First-principles data

r²SCAN+SOC gives a SnAuPd$_{3}$(001) slab (#15) (6.9 Å thin film) (remark: doubtful: it includes the strain energy of another functional's geometry) a surface formation energy of 1.12 J m-2. HSE12s predicts that a neutral vacant Zr site in AgZr$_{2}$S$_{4}$ (#141) (simulation box of 28 atoms) has an average DOS within approximately ±0.4 eV of the Fermi level of 0.003 states/eV per atom. rVV10 gives AsP (P3m1) an average DOS within approximately ±0.2 eV of the Fermi level of 0.155 states/eV per atom and a Fermi-surface average of v$_{F}$ of 5.354 10⁵ m/s. optB88-vdW predicts that Ca4Bi4O8IBr2Cl (P1) (remark: doubtful: it includes the strain energy of another functional's geometry) has a formation energy from the elements of -2.30 eV atom⁻¹. PBEsol+U predicts that a wolframite-type VFeO$_{4}$(001) slab (7.1 Å thin film) (remark: not the ground state) has an ionisation energy of 6.26 eV. r2SCAN predicts that Se substituting for S (site 6 of 6) in Sn$_{2}$Pb$_{3}$MgS$_{6}$ (#156) (1 out of 18) (remark: doubtful: the cells may differ in a second way, such as a distortion that only some of them made, so their differences needn't come from the stated change) has a ΔE$_{sub}$ of -0.02 eV. PBEsol gives Ni$_{4}$CoSc$_{5}$ (#123) a compression modulus of 121 GPa. mBEEF predicts that Au substituting for Zn (site 1 of 4) in ordered Hg$_{0.2}$Zn$_{0.8}$S$_{0.4}$Te$_{0.6}$ (#8) (1 out of 12) has a computed widest band gap in the vicinity of the Fermi level of 0.614 eV and a computed HOMO-LUMO gap of 0.000 eV. vdW-DF-cx gives a neutral vacant O site in NbOCl$_{2}$Br (#5) (simulation box of 30 atoms) a net spin magnetisation per cell of 2 Bohr magnetons and a maximum spin magnetic moment on a single atom of 0.646 Bohr magnetons. PBEsol gives Sc$_{3}$LuC$_{2}$F$_{4}$ (#8) a compression modulus of 59 GPa. PBEsol+D3(BJ) predicts that Sr$_{2}$Si (#62) (remark: doubtful: it includes the strain energy of another functional's geometry) has a formation energy from the elements of -0.54 eV atom⁻¹. Measurements on Sr2Si (Pnma) find a formation enthalpy of -119.1 kJ/mol, or -0.4115 eV/atom (powder, 298 K, Knudsen effusion mass spectrometry and weight loss). vdW-DF-cx gives Rh substituting for Mg in antifluorite Mg$_{2}$C (x_Rh = 3.85%) (remark: doubtful: the moment doesn't fit the electron count, so bands are partly filled on this k-mesh) a net spin magnetisation per cell of 2.82 Bohr magnetons and a maximum spin magnetic moment on a single atom of 1.026 Bohr magnetons. r²SCAN+D4 predicts that a neutral vacant P site (next to 2 Al and 2 In) in AlIn$_{2}$P$_{3}$ (#20) (24-atom simulation cell, with respect to the elemental phases) has a defect formation enthalpy ΔH$_{f}$ of 3.56 eV. HSE06 predicts that Au substituting for Mg (13-fold site) in Sn$_{2}$CoMg$_{6}$ (#189) (1 out of 18) (remark: doubtful: it includes the strain energy of another functional's geometry) has a ΔE$_{sub}$ of -0.17 eV. HSE06 predicts that EuBrI (#62) has a computed widest band gap in the vicinity of the Fermi level of 2.707 eV, a computed HOMO-LUMO gap of 2.707 eV and a maximum spin magnetic moment on a single atom of 6.737 Bohr magnetons. PBEsol gives PtRhMo (#107) a lowest zone-center optical phonon frequency (negative if imaginary) of 119.4 cm-1.